(100)-oriented As2Mo surface [No. 12], 15.8 Å thick film by DFT (r2SCAN) => work function φ 4.58 eV
(100)-oriented FeNi2Pd2Pt surface [No. 5], 4.3 Å thick film by DFT (PBE) => work function φ 5.02 eV
(11-20)-oriented CoNiSi4 surface [No. 166], 5.6 Å thick film by DFT (PBE) => work function φ 4.71 eV
Al2Th3 [No. 127], Y_Th (14-fold site), 1 of 18 replaced by AM05 (remark: doubtful: the cells may differ in a second way, such as a distortion that only some of them made, so their differences needn't come from the stated change) => electronic DOS in a window of about ±0.4 eV centered on the Fermi energy 1.258 states/eV per atom
MgCd3Zn4O8 [R-3m] by DFT (PBEsol) => volume per atom 11.0 Å^3/atom
Sb2Se2Te, sheet, under -1.5% of biaxial strain in its plane by DFT (PBE) (remark: doubtful) => ionization potential 5.40 eV
Al3AsGaN3 [No. 38] by PET-OMat-S (machine-learned potential) => volume per atom 13.4 Å^3/atom
Ru2GeSi [P21], (001) surface, 14.3 Å film by DFT (PBEsol) => mean NN distance 2.396 Å, distance between the top and bottom atomic planes of the slab 13.38 Å, minimum interatomic distance 2.312 Å
W [Im-3m], (111) surface, 3.6 Å film by DFT (PBEsol) => work function φ 4.34 eV; vs observed: work function 4.38 eV ((111) face, thermionic)
(100)-oriented Al4CuIr surface [No. 97], 6.1 Å thick film by vdW-DF-cx (remark: doubtful: it includes the strain energy of another functional's geometry) => surface energy σ 1.89 J/m^2
Al4Co2IrNi [No. 47] by DFT (PBEsol) => electronic DOS in a window of about ±0.4 eV centered on the Fermi energy 0.449 states/eV per atom, degree of spin polarisation around E_F 7.47 %, maximum local spin moment 0.307 μ_B
GaAlP2 [P3m1], (11-20) surface, 7.8 Å film by DFT (PBE) => surface energy σ 0.72 J/m^2
(100)-oriented HfO4Sn surface [No. 113], 4.8 Å thick film by DFT (PBEsol) => ionization potential 7.84 eV
ordered Cs0.5K1.5AgBi [No. 6] by PET-OMat-S (machine-learned potential) => volume per atom 39.8 Å^3/atom
C2SiW [No. 156] by r2SCAN+D3(BJ) => electronic DOS in a window of about ±0.4 eV centered on the Fermi energy 0.355 states/eV per atom
B4Mo [No. 71] by DFT (PBEsol) => cell parameter a 2.941 Å, cell parameter along the b axis 4.950 Å, unit-cell parameter c 5.756 Å
Al2GaSb3 [No. 156], V_Al (q = 0) (site 1 of 2), relative to the pure elements, supercell of 24 atoms by DFT-LDA (remark: doubtful: it includes the strain energy of another functional's geometry) => formation energy E_f 2.76 eV
ordered In0.25Ga0.75P0.75As0.125Sb0.125 [No. 8] by DFT (PBE) => ρ 4.527 g/cm^3, mean NN distance 2.432 Å, cell parameter a 26.64 Å, cell parameter along the b axis 4.056 Å, unit-cell parameter c 7.029 Å, interaxial angle β in the conventional cell 95.34 deg
CuPtSn2, (10-10)-oriented film, about 11 Å thick, with silicon in place of the outermost tin by DFT-LDA => electronic DOS in a window of about ±0.2 eV centered on the Fermi energy 0.449 states/eV per atom
Li3O6SbZn2 [No. 12], V_Li (q = 0) (site 1 of 2), 36 atoms/cell by DFT (PBE) => total spin magnetic moment of the cell 0.968 μ_B, maximum local spin moment 0.101 μ_B
ordered Cd0.5Zn0.5Sn0.25Ge0.75O3 [No. 146] by MACE-MPA-0 (machine-learned potential) => bulk modulus B 85 GPa
(110)-oriented CoGa2Ru surface [No. 123], 6.2 Å thick film by MACE-MPA-0 (machine-learned potential) => surface energy σ 1.54 J/m^2
BiSbTe3 [No. 10], two-dimensional crystal, 1-layer slab by PBE+D3(BJ) => ionization potential 5.10 eV
ordered CoGe0.25Si0.75 [No. 146], Zn_Co (next to 6 Co, 1 Ge and 6 Si), 1 of 16 replaced by DFT (r2SCAN) (remark: doubtful: the moment doesn't fit the electron count, so bands are partly filled on this k-mesh) => total spin magnetic moment of the cell 0.844 μ_B, maximum local spin moment 0.102 μ_B
CdZnSSe [P3m1], neutral H interstitial, 36-atom cell by DFT (r2SCAN) (remark: doubtful: the moment doesn't fit the electron count, so bands are partly filled on this k-mesh) => computed largest gap near E_F 0.881 eV, computed highest occupied to lowest unoccupied eigenvalue gap 0.000 eV; vs observed: Cd0.5Zn0.5S0.5Se0.5 (wurtzite, P63mc): band gap 2.45 eV (film, 300 K, optical transmission)
Mg2Ge2As3P [C2] by DFT (PBE) => mean separation ⟨d⟩ between phosphorus and its 4 closest neighbors 2.465 Å, mean separation ⟨d⟩ between arsenic and its 4 closest neighbors 2.552 Å
(10-10)-oriented OZn surface, 5.7 Å thick film by PBE0@PBE => computed energy band gap 3.72 eV; vs observed: bulk OZn (P63mc): band gap 3.37 eV (300 K)
(100)-oriented ordered Zr0.6Ti0.4N surface [No. 12], 3.5 Å thick film by DFT (PBE) => mean NN distance 2.050 Å, distance between the top and bottom atomic planes of the slab 2.912 Å, minimum interatomic distance 1.950 Å
GaSb, (10-10) film, about 8 Å thick by DFT (PBEsol) => ionization potential 4.56 eV
(111)-oriented Ge surface, hydrogen-terminated film, 13.3 Å thick by DFT (PBEsol) => ionization potential 4.43 eV
MgSiO3 [C2/m] by rigid-ion Morse (force field) => bulk modulus B 145 GPa; vs observed: MgSiO3 (enstatite, orthorhombic pyroxene): bulk modulus 107.8 GPa (298 K, adiabatic, isotropic average)
ε-InSe [No. 187], two-dimensional crystal, number of layers: 2 by PBE+D3(BJ) => cleaving energy 0.31 J/m^2